Computed values

Task: estimate the optPBE-vdW result for Al2CuRh in P4/mmm, tetragonal.
Answer: volume per atom 13.6 Å^3/atom

As measured, IrTi (P4/mmm) has a volume of 15.21 Å³/atom (diffraction).
Task: estimate the vdW-DF-cx result for IrTi in Pnma, orthorhombic.
Answer: volume per atom 14.9 Å^3/atom

Task: estimate the HSE result for BCaCo3 in Pm-3m, cubic (remark: doubtful).
Answer: volume per atom 14.3 Å^3/atom

Task: estimate the HSE result for MoW3O12 in Pm (remark: doubtful: two programs disagree under PBEsol).
Answer: longest W–neighbour distance in the first coordination sphere 2.187 Å

Task: estimate the GGA-PBEsol result for TiSi6C7 in R3m.
Answer: incompressibility 212 GPa

Q: What does HSE give for SrCaMgPSb in Cmc21?
A: The volume per atom is 28.6 Å^3/atom.

Task: estimate the SevenNet-l3i5 (machine-learned potential) result for NiSbSn in Pmn21, orthorhombic (remark: doubtful: it relaxed to a cell whose proportions differ from the given one's by over 8%).
Answer: wavenumber of the lowest-lying optical phonon at the Brillouin zone centre (negative if imaginary) 57.34 cm⁻¹

Task: estimate the HISS result for CsO4Se in P-1, triclinic.
Answer: θD from the mean sound velocity 151.3 K

Q: What does r²SCAN give for CaMgS2 in Cmcm, orthorhombic?
A: The formation energy per atom is -1.97 eV atom⁻¹.

Q: What does PBEsol+DMFT give for Ru2As3P in Pm?
A: The maximum long-time d-shell magnetic moment in the paramagnetic phase is 0.012 Bohr magnetons and the maximum equal-time d-shell moment is 1.418 Bohr magnetons.

Q: What does r²SCAN give for K4PdPtS4 in Cm, monoclinic?
A: The highest Γ-point phonon frequency of the simulation cell is 351.4 cm⁻¹ and the alloy formation enthalpy from the Cmc21 parent compounds K2PtS2 and K2PdS2 is 0.019 meV/atom.

Experiment gives NiSn (phase not stated) a formation enthalpy of -62.7 kJ/mol (298 K).
Q: What does GGA-PBEsol give for NiSn in P63/mmc, hexagonal?
A: The formation energy per atom is -0.30 eV atom⁻¹.

Task: estimate the GGA-PBEsol result for P2Ru2Y in Fmmm, orthorhombic.
Answer: volume per atom 15.3 Å^3/atom

Task: estimate the vdW-DF3-opt2 result for BaHgKSb in F-43m, cubic.
Answer: wavenumber of the lowest-lying optical phonon at the Brillouin zone centre (negative if imaginary) 48.92 cm⁻¹

Task: estimate the vdW-DF-cx result for Ge2As2Te5 in P-3m1 (-2.25% uniaxial strain along [11-20], other dimensions held) (remark: doubtful: the gap is so narrow that the bands may be crossed or inverted).
Answer: calculated bandgap energy 0.07 eV

Q: What does HSE give for Se3TeW2 in P3m1, trigonal ((0001) in-plane biaxial strain of +3%)?
A: The calculated bandgap energy is 0.74 eV.

Task: estimate the GGA-PBEsol result for GeMoN4Na2 in I-4, tetragonal (uniaxial strain ε = +0.8% along [001]).
Answer: energy relative to the unstrained structure 0.152 meV/atom and uniaxial stress σ (positive in tension) 0.430 GPa

Q: What does PBEsol+SOC give for AlMnSi in P42/mmc, tetragonal?
A: The magnetic moment is 0.32 μB per atom.

Task: estimate the GGA-PBEsol result for H2OSSe2Y2 in Pm, monoclinic.
Answer: direction-averaged hole mass mh (harmonic mean) 0.761 m_e and highest Γ-point phonon frequency of the simulation cell 3561 cm⁻¹

Task: estimate the r2SCAN+D3(BJ)-ATM result for Ba4S5Se3Si2 in P1, triclinic.
Answer: formation energy per atom -1.87 eV atom⁻¹

Task: estimate the r2SCAN+D3(BJ)-ATM result for H4Hf2S3Se in Cm, monoclinic.
Answer: volume per atom 20.0 Å^3/atom

Measurements on ZrSi (phase not stated) find a formation enthalpy of -35.4 kcal/mol (298 K).
Q: What does r²SCAN give for zirconium monosilicide in Fm-3m, cubic?
A: The formation energy per atom is -0.75 eV atom⁻¹.

Task: estimate the GGA-PBEsol result for As2Ca3P in P-62m, hexagonal.
Answer: wavenumber of the lowest-lying optical phonon at the Brillouin zone centre (negative if imaginary) 93.42 cm⁻¹

Experimentally, unstrained Nb3Rh (Pm-3n) has a volume of 16.73 Å³/atom (diffraction).
Task: estimate the r2SCAN+SOC result for Nb3Rh in Pm-3n, cubic (uniaxial strain ε = -1% along [110]).
Answer: volume per atom 17.0 Å^3/atom